RbIrF6 (space group R-3m) by r²SCAN (remark: doubtful) -> conduction-band effective mass 6.93 m₀
Li2Ca2BrCl5 (space group P1) by AM05 -> formation energy per atom -2.30 eV/atom
intermetallic VIr (space group #141) by r2SCAN+rVV10 -> volume 13.7 A^3/atom [experiment: VIr (P4/mmm): volume = 13.79 Å³/atom (diffraction)]
Cs2ThCl4I2 (space group #12) by GGA-PBEsol -> formation energy per atom -2.02 eV/atom
Cd2MnTe3 (cadmium manganese telluride) (space group #186) by HSE (remark: not the ground state) -> formation energy per atom -0.64 eV/atom
intermetallic Ca2Pd2In (space group #71) by GGA-PBEsol -> bulk modulus B0 68 GPa
Sr3La3P3TeSe2 (space group #8) by optB88-vdW -> hole effective mass (harmonic mean over directions) 0.630 m₀
Li2LaYSe4 (space group P2/m) by GGA-PBEsol (remark: without LO-TO splitting) -> top zone-centre optical mode 259 cm-1
Sn4SiGe3 (space group #25), +2.25% shear strain between [001] and [100] by rev-vdW-DF2 -> D(E) averaged from about 0.2 eV below to about 0.2 eV above EF 0.144 states/eV per atom, elastic strain energy 1.478 meV per atom, stress in shear 0.702 GPa
Ag2Cu (space group I4/mmm) by r²SCAN -> resistivity ρ at 300 K 2.5 μΩ-cm
TiTa3C2 (titanium tantalum carbide) (space group #156) by PBEsol+SOC -> calculated band gap 0.00 eV
CdZrF6 (space group Fm-3m), at 16 GPa by rSCAN -> volume 16.4 A^3/atom
intermetallic CdLaSn (space group #194) by r2SCAN+SOC -> D(E) averaged from about 0.2 eV below to about 0.2 eV above EF 0.639 states/eV per atom
TaV2C2 (tantalum vanadium carbide) (space group #71) by GGA-PBEsol -> volume 11.2 A^3/atom
TiWSi (titanium tungsten silicide) (space group #129), on the lattice of TiVSi by HSE (remark: without LO-TO splitting) -> top zone-centre optical mode 444 cm-1
Ru3RhAl4 (space group Cmmm) by GGA-PBEsol (remark: without LO-TO splitting) -> top zone-centre optical mode 360 cm-1